Simulation summary

| Crystal | Space group | System | experimental value | Method | Remark | Result |
|---|---|---|---|---|---|---|
| monoclinic Ge₃Si₅C₄ | Pm | biaxially strained by +1.2% in the (100) plane | - | MACE-MPA-0 (machine-learned potential) | doubtful: it relaxed to a cell whose proportions differ from the given one's by over 8% | ΔE vs. the undeformed cell 1.384 meV/atom; half-trace of the in-plane stress tensor (compression negative) 1.367 GPa |
| orthorhombic intermetallic TiTaCoAl₃ | Amm2 | (010)-plane biaxial strain: +2.25%, cell clamped out of plane | - | r2SCAN | - | mean nearest-neighbor separation 2.660 Å; shortest Ta nearest-neighbour distance 2.757 Å; first-shell Ta bond distance (max.) 3.051 Å |
| rhombohedral Hf₅O₄N | R3̄m | - | - | r2SCAN | - | density of states within about 0.2 eV of the Fermi energy 0.337 states/eV per atom |
| tetragonal palladium selenide (Pd₄Se) | P4̄2₁c | biaxially strained by -1% in the (001) plane | - | PET-OMAD-S (machine-learned potential) | - | ΔE vs. the undeformed cell 1.469 meV/atom; half-trace of the in-plane stress tensor (compression negative) -1.480 GPa |
| hexagonal tungsten niobium selenide (WNbSe₄) | P6̄m2 | - | - | PBE+D3(BJ) | - | ΔE_f -0.69 eV per atom |
| Cs3AuSe | P63/mmc | on the lattice of Cs3AuS | - | PBEsol | - | effective mass of electrons 0.56 m_e |
| CsCl-type caesium auride | - | -1.2% [001] uniaxial strain | - | PBE+D4 | - | ΔE vs. the undeformed cell 0.309 meV/atom; applied uniaxial stress (σ > 0 for tension) -0.205 GPa |
| rock salt rubidium bromide | Fm3̄m | - | volume = 40.65 Å³/atom (diffraction) | PET-OMat-S (machine-learned potential) | - | cell volume per atom 43.3 Å³/atom |
| tetragonal tungsten molybdenum oxide (WMoO₆) | P4mm | at p = 3 GPa | - | LDA | without LO-TO splitting | top zone-centre optical mode 1062 cm⁻¹ |
| orthorhombic tin(IV) oxide | C222₁ | - | SnO2 (P42/mnm): band gap = 3.62 eV (300 K) | HSEsol | - | computed energy band gap 3.84 eV |
| rhombohedral dialuminum triselenide | R3 | (0001)-plane biaxial strain: +2.25%, cell clamped out of plane | unstrained Al2Se3 (wurtzite, P63mc): band gap = 3.1 eV (298 K) | PBE0@PBE | - | computed smallest valence-to-conduction band gap at the same k-point 2.531 eV |
| WMoP2As2 | Cm | +2% biaxial strain in the (100) plane, other dimensions held | - | r2SCAN | - | mean nearest-neighbor separation 2.380 Å; shortest As nearest-neighbour distance 2.308 Å; first-shell As bond distance (max.) 2.653 Å |
| macedonite (lead(II) titanate) | - | biaxially strained by -3% in the (001) plane | unstrained PbTiO3 (tetragonal perovskite, P4mm): highest zone-centre phonon = 626.8 cm⁻¹ (ceramic, 300 K, unpolarised Raman) | PBEsol | without LO-TO splitting | top zone-centre optical mode 734 cm⁻¹ |
| monoclinic vanadium platinum telluride (VPtTe₄) | P2/m | - | - | PBE+D3(BJ) | - | density of states within about 0.2 eV of the Fermi energy 0.581 states/eV per atom; spin polarisation near the Fermi level 45.73 %; largest local spin magnetic moment μ_spin 1.543 μ_B |
| tetragonal iron distannide | I4/mcm | ferromagnetic (100) planes stacked antiferromagnetically | - | PBEsol | - | magnetic moment per atom 0.00 μB per atom |
| orthorhombic SnSi₃O₈ | Cmmm | biaxially strained by -1% in the (001) plane | - | PET-OMat-S (machine-learned potential) | - | ΔE vs. the undeformed cell 2.309 meV/atom; half-trace of the in-plane stress tensor (compression negative) -4.188 GPa |